DFT results

V5Ni [Cmmm] (at 1.5 GPa) was studied in HISS, where its computed E_gap equals 0.00 eV. Within PBEsol, tetragonal Al3 Rh2 Ti1 [P4/mmm, no. 123] (+1.5% biaxial strain parallel to (001), zero out-of-plane strain) is found to have a computed E_gap of 0.00 eV. Y2Ge2O7 [C2/m] was studied in B3LYP+SOC, where its computed E_gap equals 6.21 eV. Within HSE06, monoclinic Al1 As1 In2 P3 Sb1 [Pm, no. 6] is found to have a computed E_gap of 0.00 eV. Within HSE06, tetragonal S4 Sn1 Zn2 [I-42m, no. 121] is found to have a computed E_gap of 2.89 eV. orthorhombic C3 Hf1 Si2 [Pmm2, no. 25] was studied in HSE06, where its computed E_gap equals 1.09 eV. SiSe2 [I-42d] (+3.6% biaxial strain in the (001) plane) was studied in r2SCAN, where its computed E_gap equals 2.96 eV. In experiments on unstrained SiSe2 (phase not stated), the band gap is 2.4 eV. Within MS0, CuPt-ordered GaP0.5As0.5 (+1% (0001) biaxial strain) is found to have a computed E_gap of 1.36 eV. Experimentally, unstrained GaP0.5As0.5 (alloy, F-43m) has a band gap of 2.0 eV (300 K). rhombohedral Cd5 Se8 Sn3 [R-3m, no. 166] (+1.5% (0001) biaxial strain) was studied in optPBE-vdW, where its computed E_gap equals 0.00 eV. orthorhombic Ag1 As1 Cs2 [Cmcm, no. 63] was studied in HSE06, where its computed E_gap equals 1.64 eV. Within AM05, orthorhombic Ge1 K4 P4 Si1 [I222, no. 23] is found to have a computed E_gap of 1.05 eV. Within HSE06, tetragonal Ag1 Cu1 Zr1 [I4mm, no. 107] (cell parameters taken from ZrPdAg) is found to have a computed E_gap of 0.00 eV. ThCr2Si2-type LaCo2P2 [I4/mmm, no. 139] (under 2 GPa) was studied in LDA, where its computed E_gap equals 0.00 eV. When LaCo2P2 (I4/mmm) at ambient pressure is measured, the band gap is 0 eV (a metal, no gap). As4S3O [P1] was studied in HSE06+D3(BJ), where its computed E_gap equals 0.92 eV. trigonal As1 Be1 Ca1 H1 [P3m1, no. 156] was studied in HSE06, where its computed E_gap equals 1.96 eV. Within HSE06, Sr2Cr2OSe2F2 [I4/mmm] (at 12 GPa) (remark: doubtful) is found to have a computed E_gap of 0.43 eV.